First-principles data

RhCoHgAl in F-43m / PBEsol / minimum optical phonon frequency ω_min at the Γ point (imaginary modes negative) 165.8 cm-1
Al6Cu3Ru in No. 156 / PET-OMat-S (machine-learned potential) / cell volume per atom 15.1 A^3/atom
CaPO3 in R-3 / PBEsol+D3(BJ) / CBM effective mass 0.45 m_0
Re2W2S5Te3 in No. 156, -2% biaxial strain in the (0001) plane / SCAN+rVV10 / cell volume per atom 19.3 A^3/atom
Sn4CuCo2Ni in No. 12 / PBEsol / formation energy per atom -0.13 eV/atom
C5FeO5 in No. 15, -1.2% biaxial strain in the (100) plane / rVV10 / cell volume per atom 14.9 A^3/atom; vs observed: unstrained C5FeO5 (C2/c): volume = 16.01 Å³/atom (diffraction)
Pt2SrBaSi2 in No. 187 / OFR2 / DOS within ~0.4 eV of E_F 0.715 states/eV per atom
Ru2IrSc in No. 123 / r2SCAN / density ρ 12.24 g/cc / nearest-neighbor distance averaged over all atoms 2.744 Å / lattice constant a 3.880 Å / c-axis length 3.959 Å / ⟨d_NN⟩ (Ru site, 12-fold coordination) 2.762 Å